Computed values

Compound & Space group & Case & Method & Remark & Result & measured \\
\hline
InAl2N3 & P3m1, trigonal & - & DFT-PBE & - & average volume per atom 12 A^3/atom & - \\
cubic SrRuO3 & Pm-3m, cubic & pressure: 7.5 GPa & DFT-PBEsol & doubtful & net magnetization 0.2 μ_B/atom & SrRuO3 (orthorhombic perovskite, Pnma) at ambient pressure: saturation moment per atom = 0.28 μB \\
WMoSe2Te2 & P-6m2, hexagonal & under biaxial strain of +2.4% in the (0001) plane & DFT (LDA) & - & energy relative to the unstrained structure 15.04 meV/atom; mean in-plane stress σ∥ (positive = tensile) 4.497 GPa & - \\
TiO2-II & Pbcn, orthorhombic & - & DFT-HSE06 & - & calculated bandgap 4.1 eV & TiO2 (Pbcn): optical gap = 3.18 eV (nanostructure, roughly, taken as an indirect gap, at an unstated temperature, by EELS and diffuse reflectance, on a nanocrystalline powder) \\
Ga4PAsSb2 & Pm & +2.4% uniaxial strain along [100], other dimensions held & PBE+D3 & - & calculated bandgap 0.0 eV & - \\
Al4PAs3 & Amm2 & - & DFT-PBEsol & - & heat of formation -0.5 eV/atom & - \\
Cd2SeSO8 & Amm2, orthorhombic & - & PBE+U & - & electron effective mass 0.42 m₀ & - \\
Pb2AlNbO6 & P4/mmm, tetragonal & - & HSE06@PBE & - & calculated bandgap 2.4 eV & - \\